Compound  Symmetry  System  Functional  Remark  Result  observed
rhombohedral Ge3N8Sn3  #146  -  PET-MAD-S 1.6 (machine-learned potential)  -  bulk modulus 149 GPa  -
2H-S2Ta  -  -  LDA (VWN)  -  calculated band gap 0.00 eV  -
tetragonal BaLi2O7Ta2  #139  on the lattice of Li2SrTa2O7  GGA-PBEsol  without LO-TO splitting  maximum zone-center phonon frequency (no LO-TO splitting) 782 cm-1  -
orthorhombic BrClIn2O2  #25  +2.25% shear strain between [100] and [001]  PBE+D3(BJ)  without LO-TO splitting  maximum zone-center phonon frequency (no LO-TO splitting) 604 cm-1  -
orthorhombic Ge3N8Si3  #44  +0.75% biaxial strain in the (100) plane  MACE-MPA-0 (machine-learned potential)  -  average volume per atom 9.4 Å³ per atom  -
trigonal AlN2Sc  #156  on the lattice of GaAlN2  PBE+rVV10L  -  wavenumber of the lowest-lying optical phonon at the Brillouin zone centre (negative if imaginary) 176.4 cm-1  -
trigonal Ge2Sc2Te5  #164  -  HSEsol  -  calculated lowest direct bandgap 1.151 eV  -
AuMnC2O6  R-3  at 20 GPa  LDA  -  lattice parameter a 4.674 Å; cell parameter along the c axis 13.52 Å; D_calc 7.243 g cm⁻³; mean nearest-neighbour (NN) spacing 1.436 Å; minimum first-shell distance around O 1.278 Å; maximum first-shell O–neighbour separation r_max 1.278 Å  -
VNbS4  Cmmm  -  GGA-PBE  -  magnetic moment per atom 0.18 μB per atom  -
WSi2  Fddd  -  GGA-PBE  -  average volume per atom 15.8 Å³ per atom  WSi2 (I4/mmm): volume = 13.48 Å³/atom (diffraction)
zincblende AsIn  #216  +1.5% biaxial strain in the (110) plane  SevenNet-l3i5 (machine-learned potential)  -  average volume per atom 30.2 Å³ per atom  unstrained AsIn (F-43m): volume = 27.79 Å³/atom (diffraction)
hexagonal LiMg2  #194  -  WC  doubtful  average DOS within approximately ±0.2 eV of the Fermi level 0.381 states/eV per atom  -
tetragonal Hf2O8SiZr  #119  on the lattice of Hf2TiSiO8  GGA-PBEsol  -  mh* (harmonic average over directions) 3.063 m₀  -
triclinic Hf2N8Si3Zr  #1  -  MACE-MPA-0 (machine-learned potential)  -  formation energy per atom -1.14 eV/atom  -
tetragonal AlAs2Ga2P  #119  -  GGA-PBE  doubtful  average high-frequency dielectric constant 11.60; zero-frequency electronic refractive index (directional average) 3.406  -
monoclinic ReSe4W  #11  at 6 GPa  PBE+D3(BJ)  -  average volume per atom 18.5 Å³ per atom  -
tetragonal Cu2S4SnZn  #99  -  LDA  doubtful: the k-mesh, or the interpolation on it, may be too coarse  average DOS within approximately ±0.2 eV of the Fermi level 0.346 states/eV per atom  -
InAlN2  Cm  -  GGA-PBEsol  -  average volume per atom 12.8 Å³ per atom  -
trigonal IrRu3  #164  -  r²SCAN  -  average DOS within approximately ±0.2 eV of the Fermi level 0.799 states/eV per atom  -
NaCl-type LuN  -  -  PET-OMAD-S (machine-learned potential)  -  longitudinal wave speed cL in a polycrystal 5.269 km s⁻¹; transverse acoustic velocity vT in polycrystalline form 3.386 km s⁻¹; Debye temperature from elastic constants 474.7 K  -
cubic CNb  #225  on the lattice of VC  GGA-PBE  -  average DOS within approximately ±0.2 eV of the Fermi level 0.293 states/eV per atom; ⟨vF⟩ 9.454 10⁵ m/s; VRH shear modulus G 351.4 GPa; Hill-averaged Young's modulus 903.7 GPa; C11 1566 GPa; C12 272.6 GPa  unstrained CNb (B1, Fm-3m): shear modulus = 188 GPa (300 K); unstrained CNb (cubic, Fm-3m): Young's modulus = 500 GPa (300 to 700 K)
hexagonal Cs3F9V2  #194  -  PBE+U  -  average volume per atom 20.0 Å³ per atom  -
tetragonal Li2NbO6Ta  #83  at 6 GPa  GGA-PBEsol  -  average volume per atom 10.9 Å³ per atom  -
trigonal Ga4GeTe7  #164  -  LDA  -  average DOS within approximately ±0.4 eV of the Fermi level 0.460 states/eV per atom  -